- α-tin selenide: DFT (LDA) volume 25.7 Å³ per atom [experimental value: SnSe (Fm-3m): volume 27.27 Å³/atom (diffraction)]
- CdPbF6 (R-3): DFT (LDA) (remark: doubtful: it includes the strain energy of another functional's geometry) formation energy -2.18 eV per atom
- In2Al3As2Sb3 (R3m), -3% biaxial strain in the (0001) plane: DFT-PBEsol energy relative to the unstrained cell 19.68 meV/atom, mean in-plane stress, positive in tension -3.796 GPa
- Na3Ag2AuF6 (C2/m): PET-MAD-S 1.6 (machine-learned potential) shear modulus (Hill average) 7.37 GPa, Young's modulus (Hill average) 20.79 GPa, highest zone-centre vibration of the computed cell 521.2 cm⁻¹, Poisson's ratio (Hill average) 0.410, longitudinal speed of sound in a polycrystal 2.974 km/s, transverse speed of sound in a polycrystal 1.159 km/s